Computed values

compound; symmetry; case; measured; functional; remark; result
Ca3La3Pb2; No. 166; -; -; DFT-PBEsol; -; volume per atom 31 Å3/atom
ScAl5N6; No. 146; neutral vacant N site (site 1 of 4), 24-atom host supercell; -; DFT (LDA); -; "mean outward displacement of first-shell atoms from the defect site -0.029 Å; largest host-atom relaxation distance 0.090 Å"
ε-GaTe; No. 187; -; GaTe (monoclinic layered, C2/m): band gap = 1.66 eV (photoluminescence); PBE0; -; "calculated width of the largest electronic gap close to EF 1.718 eV; calculated HOMO-LUMO gap 1.718 eV"
AlN; -; nanosheet; -; DFT (LDA); -; "mean NN distance 1.789 Å; separation of the outermost nuclei along the surface normal 0.000 Å; average bond length from Al to its 3 closest atoms 1.789 Å"
Al2In2GaAs2Sb3; No. 6; -; -; DFT-r2SCAN; -; volume per atom 29 Å3/atom
SnGe2Se2Te; No. 156; (11-20) face, 6.2 Å thick film; -; DFT-PBE; -; ionization potential 4.9 eV
AuBi2; -; (111)-oriented slab, approximately 8 Å thick, with Sb on the outermost Bi sites; -; DFT-PBE; -; "mean NN distance 3.011 Å; separation of the outermost nuclei along the surface normal 5.736 Å; nearest-neighbour separation between a substitutional atom and the host film 2.990 Å"
ε-AuSn2; -; neutral vacant Sn site (site 1 of 2), 24-atom host supercell; -; PW91; -; DOS within ~0.4 eV of EF 0.382 states/eV per atom
MnIn2O4; No. 227; neutral antisite Mn on the In sublattice, 28-atom host supercell; -; DFT-PBEsol; doubtful: the moment doesn't fit the electron count, so bands are partly filled on this k-mesh; "M_tot per cell 3.888 μB; maximum spin magnetic moment on a single atom 4.383 μB"
GaAs; No. 166; -; GaAs (F-43m): band gap = 1.42 eV (300 K); PBE0@PBE; -; calculated minimum direct energy gap 1.745 eV
In2GaAsSb2; Imm2; -; -; PET-MAD-S 1.6 (machine-learned potential); -; formation energy from the elements 0.0 eV atom⁻¹
Pb3Se2Te; No. 11; (010) face, 6.6 Å thick film; -; DFT-r2SCAN; -; CBM depth below vacuum 4.0 eV
bcc Fe; -; (111) face, 4.9 Å thick film; -; DFT-PBE; -; "DOS within ~0.2 eV of EF 1.462 states/eV per atom; degree of spin polarisation around EF -7.95 %; maximum spin magnetic moment on a single atom 2.740 μB"
Al2TeSe; -; nanosheet; -; DFT-PBE; doubtful; CBM depth below vacuum 3.8 eV
InGa5P5Sb; P3m1; neutral P-on-Ga antisite (site 4 of 5), 36-atom cell, from the pure elements; -; PET-OMat-S (machine-learned potential); -; defect formation energy 2.4 eV
CuPt-ordered InGaSb2; R3m; -; -; DFT-PBEsol; -; "lattice parameter a 4.465 Å; c-axis length 21.98 Å"
B2PAs; No. 115; neutral interstitial H, 32-atom host supercell, chemical potentials taken from the elemental phases; -; DFT-PBEsol; -; defect formation energy 2.2 eV
BiSbSTe2; -; sheet; -; SCAN; -; average electron effective mass 0.11 m_0
TiBiRu2O6; No. 146; -; -; DFT-PBEsol; -; magnetic moment 0.1 μ_B/atom
AlGaMgO4; No. 160; Hf-on-Al substitution, substitution level 1/4; -; PET-OMat-S (machine-learned potential); -; energy of substitution -1.9 eV
Mo3Se2STe3; -; nanosheet; -; HSE06@PBE; doubtful; ionization potential 4.9 eV
B2 LuAu; No. 221; (110) face, 20.0 Å thick film; -; WC; doubtful: it includes the strain energy of another functional's geometry; E_surf 1.2 J/m^2
MoSeTe; No. 8; nanosheet, 2-layer stack; -; vdW-DF-C09; doubtful; ionization potential 5.0 eV
Pd2Ge; No. 157; Si-on-Ge substitution (site 1 of 2), substitution level 1/9; -; DFT-PBEsol; -; "lattice parameter a 6.653 Å; c-axis length 3.439 Å; average nearest-neighbor distance at the 9-coordinate dopant site 2.539 Å; relative change in volume per atom -0.381 %"
GaAl2P2As; No. 8; -; -; LAK; -; directional harmonic mean hole mass ⟨1/mh*⟩⁻¹ 0.316 m_0
AgCuSn; No. 139; (100) face, 6.2 Å thick film; -; DFT-r2SCAN; doubtful: it includes the strain energy of another functional's geometry; E_surf 0.8 J/m^2
In2Al3Sb5; No. 1; neutral antisite In on the Al sublattice (site 1 of 3), 30-atom host supercell, chemical potentials taken from the elemental phases; -; DFT (LDA); doubtful: it includes the strain energy of another functional's geometry; defect formation energy -0.1 eV
NaAgLi2H8N4; No. 5; -; -; PET-MAD-S 1.6 (machine-learned potential); -; volume per atom 10 Å3/atom
Ta8Si7C; Fm-3m; -; -; DFT-PBE; -; volume per atom 17 Å3/atom
Bi2Br3I3; No. 8; -; -; r2SCAN+rVV10; -; average electron effective mass 0.47 m_0
h-WO3; No. 191; -; volume = 14.99 Å³/atom (diffraction); DFT-PBE; -; volume per atom 15 Å3/atom
FeMoSi2; -; (001)-oriented slab, about 9 Å thick, orientation given in the ordered crystal's axes, with tantalum in place of the outermost molybdenum; -; DFT-PBEsol; -; E_vac − EF 3.6 eV